orthorhombic CaHf₂O₅ in Cmcm (-0.75% biaxial strain in the (001) plane) was studied in r²SCAN, where its a-axis length equals 3.913 Å, its length of lattice vector b equals 10.62 Å, its cell length c equals 10.98 Å, its ρ equals 6.946 g/cm3, its average nearest-neighbor distance ⟨dNN⟩ equals 2.038 Å and its shortest Hf–neighbor distance in the first coordination shell equals 1.961 Å.
orthorhombic ordered Hf₀.₇₅Zr₀.₂₅O₂ in Pmm2 (+1.6% biaxial strain in the (100) plane, other dimensions held) was studied in PBEsol, where its average nearest-neighbor distance ⟨dNN⟩ equals 2.061 Å, its shortest O–neighbor distance in the first coordination shell equals 2.053 Å and its longest O–neighbour distance in the first coordination sphere equals 2.083 Å.
Within MACE-MPA-0+D3(BJ) (machine-learned potential), antiperovskite Na₃OCl (+2% biaxial strain in the (001) plane) is found to have an atomic volume of 18.8 Å^3/atom. In experiments on unstrained Na3OCl (Pm-3m), the volume is 18.18 Å³/atom (diffraction).
orthorhombic AgKTa₂S₆ in Cmmm was studied in r²SCAN, where its ρ equals 5.495 g/cm3, its average nearest-neighbor distance ⟨dNN⟩ equals 2.525 Å, its a-axis length equals 9.284 Å, its length of lattice vector b equals 9.445 Å, its cell length c equals 4.833 Å and its mean distance between the potassium site and the 4 closest atoms equals 2.992 Å.